Simulation summary

Calculations on orthorhombic PtPdSi$_{2}$ (Pmn2$_{1}$) with GGA-PBE yield a near-Fermi-level density of states (DOS, window half-width ≈ 0.2 eV) of 0.254 states/eV per atom. With WC, we obtain for Cr4GaAlB4 (Cmmm) (remark: doubtful: it includes the strain energy of another functional's geometry) a heat of formation of -0.42 eV/atom. Calculations on cubic perovskite PbTiO$_{3}$ (Pmmm initial structure) with SCAN yield a heat of formation of -2.59 eV/atom. Experiment gives PbTiO3 (P4mm) a formation enthalpy of -1194 kJ/mol (298 K, Kubaschewski's thermochemical tables). With GGA-PBE, we obtain for trigonal Ge$_{7}$Si (P3m1) (-1% isotropic strain within the (0001) plane) a unit cell dimension a of 4.003 Å, a unit-cell parameter c of 13.30 Å, a theoretical density of 4.827 g cm⁻³, an avg. NN distance r$_{NN}$ of 2.453 Å, a shortest bond length from Ge to its first coordination sphere of 2.424 Å and a longest Ge bond length in the first coordination shell of 2.511 Å. Calculations on rhombohedral CuMo$_{3}$ (R$\bar{3}$m) with GGA-PBE yield an out-of-plane (c-axis) ρλ product of 16.02 10⁻¹⁶ Ω m². With PBE+D3(BJ), we obtain for rhombohedral BiSb$_{3}$Te$_{6}$ (R3m) a unit cell dimension a of 4.300 Å, a unit-cell parameter c of 59.95 Å, a theoretical density of 6.953 g cm⁻³, an avg. NN distance r$_{NN}$ of 3.049 Å, a shortest bond length from Bi to its first coordination sphere of 3.060 Å and a longest Bi bond length in the first coordination shell of 3.230 Å. With LDA, we obtain for ZnAl2Se4 (I-4) (-3% uniaxial strain along [001]) a m$_{e}$* of 0.17 m_0. With PBE+D3(BJ), we obtain for monoclinic ZrPtS$_{2}$Se$_{2}$ (C2/m) (+1% isotropic strain within the (100) plane) a mean atomic volume of 21.1 Å3/atom. Calculations on In3GaN3As (P3m1) (+2% biaxial strain in the (11-20) plane, other dimensions held) with GGA-PBEsol yield a lowest q = 0 optical phonon frequency ν$_{opt}$ (minus sign if imaginary) of 33.74 cm-1. Calculations on BiSbS2I2 (Pmn21) (+1.5% uniaxial strain along [100]) with SevenNet-0+D3(BJ) (machine-learned potential) (remark: without LO-TO splitting) yield an ω$_{max}$(Γ) of 282 cm-1. Calculations on trigonal Sn$_{2}$ZrS$_{6}$ (P$\bar{3}$m1) with PBE+D3(BJ) yield a heat of formation of -0.91 eV/atom. Calculations on ScSbSeTe2 (C2/m) with LDA yield a mean atomic volume of 27.7 Å3/atom. With HSE06, we obtain for rutile TiO2 (P42/mnm) a calculated energy band gap of 3.44 eV. When it is measured, the band gap is 3.1 eV (rutile, bulk). Calculations on rhombohedral AuLiI$_{2}$ (R3m) with GGA-PBEsol yield a m$_{e}$* of 0.09 m_0. Calculations on hexagonal RbSi$_{3}$VO$_{9}$ (P$\bar{6}$c2) with PBE+U yield a largest single-site spin moment (m$_{max}$) of 0.000 Bohr magnetons. With GGA-PBEsol, we obtain for Au3Cu (Pm-3m) (+1% uniaxial strain along [001]) (remark: without LO-TO splitting) an ω$_{max}$(Γ) of 168 cm-1. With GGA-PBEsol, we obtain for tetragonal W$_{3}$MoO$_{12}$ (I4mm) (-0.8% strain applied along the [001] axis) (remark: doubtful) an orientationally averaged effective hole mass (harmonic average) of 1.654 m_0. With GGA-PBEsol, we obtain for orthorhombic MgPbS$_{2}$ (Pmmn) (-1% strain applied along the [100] axis) a longest S bond length in the first coordination shell of 3.043 Å and an average strain perpendicular to the loading direction of 0.280 %. Calculations on orthorhombic Hg$_{2}$TeS (Fmmm) with LDA yield a near-Fermi-level density of states (DOS, window half-width ≈ 0.2 eV) of 0.516 states/eV per atom. With r²SCAN, we obtain for 51R-SiC (+1% isotropic strain within the (0001) plane) a lattice strain perpendicular to the (0001) planes of -0.165 %. Calculations on orthorhombic Zn$_{2}$InN (Cmcm) with PET-MAD-S 1.6 (machine-learned potential) yield a polycrystalline shear modulus in the Voigt-Reuss-Hill approximation of 21.06 GPa, a Young's modulus (Voigt–Reuss–Hill average) of 57.73 GPa, an isotropic Poisson ratio (VRH) of 0.371, a v$_{L}$ (polycrystal) of 3.906 km/s, an isotropic aggregate V$_{S}$ of 1.771 km/s and a Debye temperature derived from elastic moduli of 235.7 K. Calculations on ZrSi2O6 (C222) (-2% uniaxial strain along [100]) with rigid-ion Morse (force field) yield a mean atomic volume of 17.6 Å3/atom. Calculations on wurtzite AlN (P6$_{3}$mc) (-1.6% strain applied along the [0001] axis) with HSE06 yield a calculated energy band gap of 5.34 eV. As measured, unstrained AlN (wurtzite, P63mc) has a band gap of 6.2 eV (298 K). With PW91, we obtain for tetragonal VFeNiSi (I$\bar{4}$m2) a near-Fermi-level density of states (DOS, window half-width ≈ 0.4 eV) of 0.999 states/eV per atom and a largest single-site spin moment (m$_{max}$) of 1.159 Bohr magnetons.